crystal, space group, system, method, calculated band gap [eV], measured
ordered Mg₀.₂₅Zn₀.₇₅O, Cm, -, PBE0@PBE, 3.85, "Mg0.25Zn0.75O (alloy, P63mc): band gap = 3.83 eV (film, optical absorption)"
Zr2N2ClBr, R3m, "sheet, 1 layer", HSE06 hybrid DFT, 2.79, -
PdAsSe, P213, "(110) surface, 8.6 Å film", r²SCAN+rVV10, 0.00, -
WSeTe, P63mc, -, DFT-LDA, 0.77, -